DFT results

rhombohedral CdZnGe₂O₆ (space group R3) by revPBE (remark: doubtful) -> hole mass (harmonic mean over directions) 2.906 m_e
In₃GaSe₃S, nanosheet, under an in-plane biaxial strain of +1.5% by PBE -> electron affinity 4.47 eV
tetragonal Mn₂PtNi₅ (space group P4/mmm) by PBEsol -> formation energy -0.13 eV per atom
fluorite-type CoSi2 (space group Fm-3m) by rSCAN -> volume 12.6 Å³ per atom; vs observed: volume 12.87 Å³/atom (diffraction)
trigonal Na₂BiAsSnS₆ (space group P3) by LDA -> electron effective mass 0.47 electron masses
Hf2ZrS3Se3, sheet, +2% uniaxial strain along a shortest lattice vector, other dimensions held by PBEsol -> electron affinity 5.13 eV
AlGaO3 (space group R3c), +3.6% biaxial strain in the (0001) plane by SevenNet-l3i5 (machine-learned potential) -> energy relative to the unstrained cell 34.38 meV/atom, mean in-plane stress, positive in tension 15.58 GPa
tetragonal Ti₂Mo₂CN (space group I-4m2), at a pressure of 3 GPa by r2SCAN -> volume 12.5 Å³ per atom
cubic ordered CdSe₀.₇₅S₀.₂₅ (space group P-43m), -0.5% biaxial strain parallel to (001) by CHGNet 0.3.0 (machine-learned potential) -> volume 29.0 Å³ per atom
tetragonal HfZrTi₂O₈ (space group I-4m2) by SevenNet-0+D3(BJ) (machine-learned potential) -> volume 12.4 Å³ per atom
tetragonal Sr₂TiTaO₆ (space group P4/mmm) by PBEsol -> volume 12.5 Å³ per atom
GaAlNAs (space group P3m1) by PBE -> density of states within about 0.2 eV of the Fermi level 0.079 states/eV per atom
trigonal NbWS₃Te (space group P3m1) by LDA (remark: doubtful: it includes the strain energy of another functional's geometry) -> formation energy -0.89 eV per atom
rhombohedral ordered Ga₀.₂Al₀.₈As (space group R3m), +0.5% biaxial strain parallel to (11-20) by PBEsol -> volume 23.0 Å³ per atom
trigonal GaAlBAs₃ (space group P3m1) by SevenNet-0 (machine-learned potential) -> formation energy -0.12 eV per atom
zinc-blende ZnSe (space group F-43m) by MACE-MPA-0 (machine-learned potential) (remark: without LO-TO splitting) -> highest zone-center phonon 191 cm⁻¹; vs observed: highest zone-centre phonon 205 cm⁻¹ (zinc blende, powder, 300 K, Raman scattering)